Computed values

Y5Ti3N8 [R-3m], [1-100] axis strained uniaxially by -1.6% by DFT-LDA -> theoretical band gap 0.00 eV
Pd6AuIn2 [C2/m] by DFT-LDA -> theoretical band gap 0.00 eV
BaS [P63/mmc] by HSE -> theoretical band gap 2.85 eV; vs observed: BaS (Fm-3m): optical gap 3.88 eV (at an unstated temperature)
Cs4ZnCdSb2H2 [Pm], [001] axis strained uniaxially by +1% by PBEsol0 -> theoretical band gap 2.50 eV
GaBiV2O8 [P-1], keeping the InGaV2O8 lattice by M05-2X -> theoretical band gap 5.23 eV
Zr3NbTi2Ge4 [Amm2], -0.8% (100) biaxial strain by r²SCAN -> theoretical band gap 0.00 eV
PbCa3S4 [Cmmm] by DD-PBE0 -> theoretical band gap 3.24 eV
B1 YN, shear strain of +2.25% between the [001] and [110] directions by DSH -> theoretical band gap 1.13 eV; vs observed: unstrained YN (Fm-3m): band gap 1.5 eV
CO2 [P42/mnm], external pressure of 2 GPa by DSH -> theoretical band gap 11.77 eV
Hf2Pd3Si4 [P-3m1] by GGA-PBEsol -> theoretical band gap 0.00 eV
TiSb [P213], keeping the ZrSb lattice by TM -> theoretical band gap 0.00 eV
B2SbAs [P3m1] by GW (G0W0@HSE06) -> theoretical band gap 1.18 eV
PbHfO3 [I4/m], external pressure of 5 GPa by GW (G0W0@r2SCAN) -> theoretical band gap 3.18 eV; vs observed: PbHfO3 (perovskite, Pbam) at ambient pressure: band gap 3.4 eV (optical measurement)
CoPtAl2 [R3] by r²SCAN -> theoretical band gap 0.00 eV
L12 Pt3Sn [Pm-3m], -1% uniaxial strain along [111] by HSE -> theoretical band gap 0.00 eV
In3Al4As4Bi3 [R3m] by AK13 -> theoretical band gap 0.00 eV